Computed values

r²SCAN+rVV10 predicts that orthorhombic Rb₂HgSe₂ (Ibam) has a ρ of 5.05 g cm⁻³ and a cohesive energy of 2.56 eV per atom. r²SCAN+rVV10 gives tetragonal lithium aluminum ditelluride (I4̄2d) a net magnetization of 0.00 μ_B/atom. PBEsol+DMFT at 600 K with a fixed double counting, paramagnetic predicts that tetragonal Mn₂Co₄GaAs (P4/mmm) (double counting: fixed, kelvin: 600) has a band gap of the paramagnetic state from DMFT of 0.0 eV, a maximum persistent local magnetic moment along one axis in the paramagnetic state (DMFT) of 3.4 μB and a largest instantaneous local magnetic moment along one axis from DMFT of 3.60 μB. r²SCAN gives tetragonal Ti₃O (I4/mmm) a formation energy from the elements of -1.42 eV per atom. HSE06+D3 gives Pt4S3Br2 (I-4m2) a calculated Eg^dir of 2.17 eV, a ρ of 9.44 g cm⁻³ and a formation energy ΔEcp relative to the most competing phases of 4 meV per atom. HSE predicts that cubic dirubidium selenide has a calculated Eg^dir of 3.06 eV. r²SCAN+rVV10 predicts that 2H-NbS2 (P63/mmc) has a net magnetization of 0.00 μ_B/atom. HSEsol predicts that tetragonal YAgSe₂ (I4₁/amd) has a formation energy from the elements of -1.39 eV per atom. r²SCAN+rVV10 predicts that trigonal Rb₂PtC₂ (P3̄m1) has a net magnetization of 0.00 μ_B/atom. r²SCANh gives monoclinic InHf₂SbO₈ (P2) a calculated electronic band gap of 4.83 eV. r²SCAN predicts that monoclinic U₄BeSi₃ (Pm) has a formation energy from the elements of -0.27 eV per atom. r²SCAN+D4 gives orthorhombic Bi₃Sb (Pnma) (orbitals: Bi Sb) a calculated monolayer Eg,dir − Eg of 0.02 eV, an ionisation energy of a free-standing layer of 3.95 eV, a vacuum-level shift from one side of a freestanding layer to the other of 0.00 eV, a calculated band gap increase from bulk to freestanding monolayer of 0.09 eV and an isolated-layer net areal moment density m/A of 0 μB per nm². r²SCAN predicts that cubic Ni₂FeS₄ (Fd3̄m) has a ρ of 4.47 g cm⁻³, a formation energy ΔEcp relative to the most competing phases of -16 meV per atom, a cohesive energy of 4.20 eV per atom and an electronic density of states at the Fermi level N(EF) of 0.45 per eV per atom. In the lab, it shows a density of 4.725 g/cm³ (violarite, spinel type, 298 K, X-ray diffraction). r²SCAN+rVV10 gives orthorhombic CaTiFe₄P₄ (Amm2) a net magnetization of 0.06 μ_B/atom. HSE predicts that orthorhombic KCuHfSe₃ (Cmcm) has a calculated Eg^dir of 1.18 eV and a ρ of 5.87 g cm⁻³. In experiments on KCuHfSe3 (P21/m), the band gap is 1.3 eV (powder, diffuse reflectance). GGA-PBE predicts that CsLiS (P4/nmm) has a formation energy from the elements of -1.19 eV per atom. GGA-PBE gives orthorhombic V₃BC₂ (Cmcm) a G-modulus of 190 GPa and a modulus of elasticity of 465 GPa. r²SCAN predicts that rhombohedral Na₃LaMg₆As₆ (R3̄) has a ρ of 3.60 g cm⁻³ and a cohesive energy of 3.06 eV per atom. r²SCAN predicts that orthorhombic LuFeB₄ (Cmmm) has a formation energy from the elements of -0.62 eV per atom. r²SCAN+U gives hexagonal MgMoO₃(SeO₃) (P6₃) a net magnetization of 0.00 μ_B/atom. r²SCAN predicts that cubic AcIn₃ (Pm3̄m) has a G-modulus of 25.3 GPa and a modulus of elasticity of 65 GPa. r²SCAN predicts that tetragonal Zr₄MnN₂ (I4/mmm) has a volume of 15.8 Å³/atom. r²SCAN+rVV10 predicts that tetragonal RbMn₂Be₂As₃ (P4mm) has a net magnetization of 0.00 μ_B/atom. evGW0 from r²SCAN gives monoclinic Be₂(BF₄)F₃ (C2) a minimum direct band gap (evGW0) of 14.69 eV. r²SCAN predicts that LiZnP (F-43m) has an electronic part of the relative permittivity at the r²SCAN level of 8.73. GGA-PBE gives tetragonal Ca₅Ni₂B₃N₅ (P4mm) a ρ of 3.50 g cm⁻³, a formation energy ΔEcp relative to the most competing phases of 26 meV per atom, a cohesive energy of 5.22 eV per atom and an electronic density of states at the Fermi level N(EF) of 0.14 per eV per atom. r²SCANh predicts that orthorhombic LiCaBi (Pnma) has a net magnetization of 0.00 μ_B/atom. r²SCAN+rVV10 gives cubic RbTl₃Br₄ (Pm3̄m) (no spin) a formation energy from the elements of -1.19 eV per atom. r²SCAN gives trigonal Li₂IrAuZn₂ (P3̄m1) a bulk elastic modulus of 93 GPa. r²SCANh gives hexagonal NaY₃SiS₇ (P6₃) a volume of 20.4 Å³/atom. Experimentally, it has a volume of 19.64 Å³/atom (diffraction). r²SCAN predicts that NaCoN (P42/mmc) has a maximum on-site magnetic moment of 1.90 μB, a net magnetization of 0.00 T and an energy gain of the FM state over the most stable alternative spin configuration of -327 meV per magnetic atom. r²SCAN+U gives trigonal CsCrMo₂O₈ (P3̄m1) a net magnetization of 0.00 μ_B/atom.